compound; space group; case; method; remark; result; experiment
γ-gallium monoselenide; #160; -; r2SCAN+D3(BJ); -; calculated smallest direct gap 1.439 eV; band gap 2.1 eV (Photoluminescence)
WC-type niobium(III) nitride; -; -; AM05; without LO-TO splitting; highest zone-center phonon frequency 544 cm⁻¹; -
FeCoNi2B4 (iron cobalt nickel boride); #6; uniaxial strain ∥ [100]: -3.6%; DFT-PBE; -; volume 7.8 Å³ per atom; -
ZnRuP2; R3m; -; MS2; -; "density of states within about 0.2 eV of the Fermi level 0.686 states/eV per atom; mean Fermi velocity 3.796 10⁵ m/s"; -
Y-Ag compound YAg2; #139; -; DFT-PBEsol; -; "density of states within about 0.2 eV of the Fermi level 0.405 states/eV per atom; mean Fermi velocity 5.738 10⁵ m/s"; -
SiO2; C2/c; +1.6% biaxial strain in the (010) plane; AM05; -; "energy relative to the unstrained cell 1.288 meV/atom; mean in-plane stress, positive in tension 1.333 GPa"; -
HfTi3O8; P2; +2% biaxial strain in the (001) plane; DFT-r2SCAN; -; calculated band gap 3.12 eV; -
K2Ge2Se5; #15; -; PET-OMat-S (machine-learned potential); doubtful: it relaxed to a cell whose proportions differ from the given one's by over 8%; formation energy -0.68 eV per atom; -
SrSn2As2 (strontium tin arsenide); #166; (0001)-plane biaxial strain: -1.6%; revPBE+D3(BJ); without LO-TO splitting; highest zone-center phonon frequency 204 cm⁻¹; -
TaHfMoC3 (tantalum hafnium molybdenum carbide); #156; -; DFT-PBEsol; -; density of states within about 0.2 eV of the Fermi level 0.394 states/eV per atom; -
Ni2AlAs (nickel aluminum arsenide); #26; (010)-plane biaxial strain: -1%; DFT-PBE; -; "longest distance from Al to its first shell of neighbours 2.537 Å; strain normal to the (010) plane 1.366 %"; -
Na2TaNbO6 (sodium tantalum niobium oxide); #148; -; DFT (LDA); -; volume 11.5 Å³ per atom; -